Calculated properties

Experiment gives AlN (P63mc) at ambient pressure an electronic permittivity of 4.6. DFT (PBE) predicts that rock salt AlN (pressurized to 3 GPa) has a mean electronic relative permittivity of 5.154. DFT-LDA predicts that Li2InFeO4 (I-4m2) (under +2.4% shear between [100] and [001]) has a density of states within about 0.2 eV of the Fermi level of 0.560 states/eV per atom, a spin polarisation near the Fermi level of -74.75 %, a largest spin moment on one atom of 2.393 μB, an energy relative to the unstrained cell of 1.213 meV/atom and a shear stress of 1.740 GPa. CHGNet 0.3.0 (machine-learned potential) predicts that FeCuCdAl (P4mm) (pressurized to 8 GPa) has a volume of 13.6 Å³/atom. BLYP gives LiScSTe (Pmm2) (-3% (001) biaxial strain) an energy relative to the unstrained cell of 16.21 meV/atom and a mean in-plane stress, positive in tension of -3.750 GPa. MACE-MPA-0+D3(BJ) (machine-learned potential) gives InGaS2 (R3m) (same cell size and shape as InGaSe2) a shear modulus (Hill average) of 16.11 GPa, a Young's modulus (Hill average) of 36.75 GPa, an elastic constant C11 of 65.06 GPa, an elastic constant C12 of 16.74 GPa, an elastic constant C13 of -0.31 GPa and an elastic constant C33 of 20.97 GPa. MACE-MPA-0 (machine-learned potential) gives Mg3ZnO4 (C2/m) (C2/m order with 46% unlike pairs) a formation energy of -2.49 eV/atom. DFT (PBEsol) gives MgCdS2 (R-3m) (-0.75% biaxial strain in the (0001) plane) a calculated band gap of 1.24 eV. PET-OMAD-S (machine-learned potential) gives HfZr2CN2 (P3m1) (uniaxial [0001] strain of +2.4%) an energy relative to the unstrained cell of 6.059 meV/atom and a uniaxial stress, positive in tension of 6.944 GPa. PET-OMat-S (machine-learned potential) predicts that CSi3 (P-4m2) has an elastic constant C44 of 105.6 GPa, a Poisson's ratio (Hill average) of 0.246, a Vickers hardness (empirical estimate) of 11.43 GPa, a longitudinal speed of sound in a polycrystal of 9.151 km/s, a transverse speed of sound in a polycrystal of 5.310 km/s and an elastic Debye temperature of 713.1 K. PW91 gives Na2CuInP2 (P-4m2) a volume of 20.3 Å³/atom. PET-OMat-S (machine-learned potential) gives GdLaPd4 (F-43m) a shear modulus (Hill average) of 33.66 GPa, a Young's modulus (Hill average) of 91.77 GPa, an elastic constant C11 of 143.6 GPa, an elastic constant C12 of 95.84 GPa and an elastic constant C44 of 42.38 GPa. DFT (PBEsol) gives SrPbZr2O6 (I-42m) (remark: doubtful) an electron effective mass of 0.50 m_e. GW (G0W0@PBE) gives MgCdTe2 (P3m1) (pressurized to 8 GPa) a calculated smallest direct gap of 2.821 eV. MACE-MPA-0 (machine-learned potential) gives LaAlTa2O8 (P2) a volume of 12.4 Å³/atom. RPBE gives NiCu (Pmmn) a largest spin moment on one atom of 0.393 μB. PET-OMat-S (machine-learned potential) gives a 2D form of TiSnS2Se2 a lowest optical phonon at the zone centre (negative if imaginary) of -110.4 cm⁻¹. DFT (PBE) gives a 2D form of Ge3S5Te a mean distance to the nearest neighbour of 2.444 Å, a height between the outermost atoms of 3.448 Å, a lattice constant a of 3.405 Å, a lattice constant b of 18.64 Å and a mean distance from the Ge site to its first shell of neighbours of 2.434 Å. DFT-LDA predicts that NaAuTe (P4/nmm) has a bulk modulus of 41 GPa. DFT (PBE) gives Na5Cl3I2 (C2/m) a lattice constant a of 14.10 Å, a lattice constant b of 4.284 Å, a lattice constant c of 10.55 Å, a density of 2.843 g/cm³, a mean distance to the nearest neighbour of 2.898 Å and a β of the conventional cell of 119.5 °. MS2 predicts that NaClF2 (R-3m) has a calculated band gap of 3.64 eV. In experiments on CsPbBr3 (Pm-3m), the volume is 40.45 Å³/atom (diffraction). DFT (PBE) predicts that cubic CsPbBr3 (Pm-3m) has a volume of 43.3 Å³/atom. Stillinger-Weber (force field) gives CdHgZnS3 (P3m1) (+2% (0001) biaxial strain) an energy relative to the unstrained cell of 7.860 meV/atom and a mean in-plane stress, positive in tension of 2.655 GPa. WC predicts that TaNbC2 (R-3m) has a density of states within about 0.2 eV of the Fermi level of 0.345 states/eV per atom and a mean Fermi velocity of 7.349 10⁵ m/s. HSE06 hybrid DFT predicts that Sc2InGaS6 (P-6m2) has a calculated band gap of 1.23 eV. PW91 gives Mn2ReCSn (P4/mmm) (+1% biaxial strain in the (001) plane) a magnetic moment of 0.61 μB/atom. Measurements on NiSi (Pnma) find a volume of 12.15 Å³/atom (diffraction). PW91 predicts that NiSi (Pmmn) has a volume of 11.7 Å³/atom. DFT (PBEsol) gives SnSi5 (Imm2) (remark: without LO-TO splitting) a highest zone-center phonon of 497 cm-1. DFT (PBEsol) predicts that NaOH (Pbcm) (+1.5% (010) biaxial strain) (remark: doubtful) has a hole mass (harmonic mean over directions) of 1.346 m_e. r2SCAN meta-GGA gives SrPtSb (P-6m2) a volume of 26.9 Å³/atom. revPBE predicts that PbMg2SSe2 (P-3m1) (same cell size and shape as PbCd2SSe2) has a calculated band gap of 1.32 eV. DFT-LDA predicts that InNbCGe (R3m) (remark: doubtful: it includes the strain energy of another functional's geometry) has a formation energy of 0.42 eV/atom. DFT (PBEsol) gives Y2ScInN4 (R-3m) a formation energy of -1.44 eV/atom.